Q: What does DFT (r2SCAN) give for trigonal magnesium iridium hydride MgIrH3 (space group P-3m1)?
A: The E_f is -0.12 eV/atom.

Q: What does DFT (r2SCAN) give for tetragonal Sr-Tl-Ga compound SrTl2Ga2 (space group I4/mmm)?
A: The E_f is -0.29 eV/atom.

Task: estimate the r2SCAN+rVV10 with independent particles and HSE06's gap result for Cs2TeI4 (space group P4/mmm) (gap: HSE06, wavelength: 589, thickness: 500).
Answer: ion-clamped dielectric constant within the independent-particle approximation (IPA) 4.41

Q: What does rev-vdW-DF2 give for InSiTe3 (space group P-31m)?
A: The mean atomic volume is 31.2 Å³/atom.

Task: estimate the DFT (r2SCAN) result for hexagonal Pd-Cd-Pb compound Pd3CdPb2 (space group P6/mmm).
Answer: mean atomic volume 21.6 Å³/atom

Q: What does a learned potential, on a structure that the potential relaxed and DFT didn't give for orthorhombic Hf-Ti-Cu compound HfTiCu (space group Fmmm)?
A: The equilibrium volume V_0 from ML force field relaxation only (no DFT relaxation) is 17.02 Å³/atom, the MLFF formation energy E_form of the MLFF-optimised structure without DFT re-optimisation is 0.006 eV/atom and the MLP-predicted formation energy with respect to competing phases for a structure relaxed by the MLP only, without DFT is 119 meV/atom.

Task: estimate the r2SCAN+rVV10 result for tetragonal PtSeI (space group P42/mmc).
Answer: bandwidth of hyperbolic dispersion 1.96 eV, chroma C* 8, L* value 78, CIELAB red–green component -1, b* value 8 and plasma energy (minimum over polarisation directions) 0.87 eV

Q: What does rev-vdW-DF2 give for CClOF3 (space group Cm)?
A: The E_f is -1.26 eV/atom.

Task: estimate the DFT (r2SCAN) result for HoZnCH (space group P4/nmm).
Answer: E_f -0.25 eV/atom

Task: estimate the r2SCAN, of the electrons alone result for orthorhombic distrontium silicide.
Answer: real part of the refractive index 3.530 and double refraction 0.105

Q: What does r2SCAN+rVV10 give for scheelite-type lutetium orthovanadate (space group I41/a)?
A: The mean atomic volume is 11.2 Å³/atom.
When LuVO4 (I41/amd) is measured, the volume is 12.80 Å³/atom (298 K, diffraction).

Q: What does a relaxation time of 10 fs in r2SCAN with spin-orbit coupling give for tetragonal copper(I) chloride (CuCl) (space group I41/amd) (temperature: 600, doping: 21)?
A: The (S²σ)_max for electron doping (CRTA, τ = 10 fs, T = 600 K) is 6.2 μW/(cm K²) and the p-type PF_max (600 K, τ = 10 fs) is 17.4 μW/(cm K²).

Task: estimate the DFT (r2SCAN) result for hexagonal RbHg(CO3)F (space group P-6m2).
Answer: electronic contribution to the dielectric constant from r2SCAN 3.35

Q: What does DFT (r2SCAN) give for hexagonal CdHTeF (space group P63)?
A: The mean atomic volume is 24.1 Å³/atom.

Task: estimate the a calculation of effective masses (r2SCAN on HSE06's structure, without spin-orbit coupling) result for Na2CdZnP2 (space group P21/m).
Answer: direction-averaged hole mass 0.55 m_0, electron density-of-states effective mass 0.12 m_0, lightest principal electron mass 0.10 m_0, heaviest principal electron mass 0.18 m_0, energy separation to the next conduction band at the CBM 0.31 eV and hole DOS mass 0.89 m_0

Q: What does DFT (r2SCAN) give for tetragonal Li-Ni-Al compound LiNiAl5 (space group P4/mmm)?
A: The E_f is -0.29 eV/atom.

Q: What does r2SCAN, static, by perturbation theory give for cubic barium zinc hydride BaZnH4 (space group F-43m)?
A: The static powder d_eff is 1.79 pm/V and the maximum static SHG coefficient for parallel polarizations is 2.44 pm/V.

Q: What does DFT (r2SCAN) give for tetragonal LiLaOTe (space group P4/nmm)?
A: The E_f is -2.51 eV/atom.

Task: estimate the DFT (r2SCAN) result for rhombohedral sodium lithium tantalum nitride NaLiTa2N4 (space group R-3m).
Answer: calculated electronic band gap 1.59 eV

Q: What does r2SCAN+rVV10, averaged at 300 K give for monoclinic gallium selenide (GaSe) (space group P2/m)?
A: The direction-averaged hole mass is 0.95 m_0.
In experiments on GaSe (phase not stated), the hole mass is 0.5 m_e (density-of-states, approximate value, p-type, Hall constant).

Q: What does hybrid DFT (HSE06) give for rhombohedral potassium beryllium chloride KBeCl3 (space group R32)?
A: The net magnetization is 0.00 μ_B/atom.

Q: What does DFT (r2SCAN) give for monoclinic niobium pentoxide (Nb2O5) (space group C2)?
A: The E_f is -2.89 eV/atom.
In experiments on Nb2O5 (phase not stated), the formation enthalpy is -455.2 kcal/mol (298 K, combustion calorimetry).

Task: estimate the DFT (r2SCAN) result for monoclinic Ho6BiSbO6 (space group Cm).
Answer: E_f -3.13 eV/atom

Task: estimate the PBEsol, from the optical spectrum result for rhombohedral strontium aluminum silicide SrAl6Si4 (space group R-3c) (wavelength: 350, thickness: 10).
Answer: plasma frequency of the conduction electrons 4.56 eV

Q: What does r2SCAN+U give for GaCrO3 (space group R3c)?
A: The mean atomic volume is 9.7 Å³/atom.

Task: estimate the PBEsol, quasi-harmonic to first order result for Mo6Be2C7 (space group R3m).
Answer: mean linear thermal expansivity at room temperature calculated with the PBEsol functional 4.2 ×10⁻⁶ K⁻¹, average linear thermal expansion coefficient from 300 to 1000 K calculated with PBEsol 5.8 ×10⁻⁶ K⁻¹, average Grüneisen parameter at room temperature (PBEsol) 1.48 and (∂P/∂T)_V at room temperature from PBEsol 4.18 MPa/K

Q: What does DD-r2SCANH with spin-orbit coupling give for monoclinic tungsten molybdenum telluride WMo2Te6 (space group Cm)?
A: The calculated electronic band gap is 0.90 eV.

Q: What does r2SCAN+rVV10 give for PON (space group I212121)?
A: The dn_avg/dP is 7.01 10⁻³ per GPa, the maximum stress-optic coefficient is 9.16 per TPa, the max. AOFM for longitudinal acoustic waves is 2.20 10⁻¹⁵ s³/kg and the Brillouin figure (n⁷p²/ρv)_max is 199 10⁻⁹ m² s/kg.

Q: What does DFT (r2SCAN) give for cubic Rh-Pb-Bi compound Rh4PbBi (space group F-43m)?
A: The mean atomic volume is 17.8 Å³/atom.

Task: estimate the hybrid DFT (HSE06) result for tetragonal Nd2Ti2O5S2 (space group I4/mmm) (remark: 4f levels left out).
Answer: calculated electronic band gap 2.04 eV

Q: What does hybrid DFT (HSE06) give for monoclinic Ag2Ga2Se3S (space group C2)?
A: The calculated electronic band gap is 1.59 eV.

Q: What does r2SCAN+rVV10 give for rhombohedral potassium bismuth copper chloride K2BiCuCl6 (space group R3)?
A: The calculated density is 3.30 g/cm^3, the energy relative to competing phases is 64 meV/atom and the cohesive energy is 3.17 eV/atom.